Computed values

Tl2NbSCl5 (I4mm) was studied in GGA-PBEsol, where its mean atomic volume equals 25.8 Å³ per atom.
MnZn3S2Te2 (R-3m) was studied in GGA-PBEsol, where its mean atomic volume equals 19.3 Å³ per atom.
hcp Cu (under biaxial strain of +3% in the (0001) plane) was studied in ADP (force field), where its mean atomic volume equals 12.2 Å³ per atom. Measurements on unstrained Cu (Fm-3m) find a volume of 11.81 Å³/atom (diffraction).
Within r²SCAN, BaAl2S4 (I422) is found to have a mean atomic volume of 25.7 Å³ per atom.
Within r²SCAN, AgAlSiS4 (I-4) is found to have a mean atomic volume of 22.0 Å³ per atom.
Within r²SCAN+D4, Cs2BaF4 (I4/mmm) is found to have a mean atomic volume of 27.0 Å³ per atom.
Within GGA-PBEsol, TiMnRh2 (P4/mmm) (remark: not the ground state) is found to have a mean atomic volume of 13.8 Å³ per atom.
ScRu2 (Fd-3m) was studied in r²SCAN, where its mean atomic volume equals 16.1 Å³ per atom.
Within r²SCAN, LiTlTiF6 (P312) (under biaxial strain of +3% in the (0001) plane) is found to have a mean atomic volume of 16.1 Å³ per atom.
C38H22 (P2_1/c) (under 0.5 GPa pressure) was studied in HSE06+D3(BJ), where its mean atomic volume equals 9.9 Å³ per atom. In the lab, C38H22 (P21/c) at ambient pressure shows a volume of 10.64 Å³/atom (173 K, diffraction).
Hg6S5Se (C222) was studied in GGA-PBEsol, where its mean atomic volume equals 25.9 Å³ per atom.
Within GGA-PBEsol, Magnéli phase Ti9O17 (under biaxial strain of -1% in the (010) plane) is found to have a mean atomic volume of 10.3 Å³ per atom. Measurements on unstrained Ti9O17 (P-1) find a volume of 10.53 Å³/atom (diffraction).
Within GGA-PBEsol, Pb3Sn2ZnTe6 (C2/m) is found to have a mean atomic volume of 30.6 Å³ per atom.
Y2W (I4/mmm) (under 2 GPa pressure) was studied in r²SCAN, where its mean atomic volume equals 25.6 Å³ per atom.
Within GGA-PBEsol, MnCuCo4Sn2 (P4/mmm) (under biaxial strain of +0.75% in the (001) plane) is found to have a mean atomic volume of 12.8 Å³ per atom.
Pb5SnSe6 (P-3m1) (under uniaxial strain of +3% in the [0001] direction) was studied in PET-OMAD-S (machine-learned potential), where its mean atomic volume equals 28.2 Å³ per atom.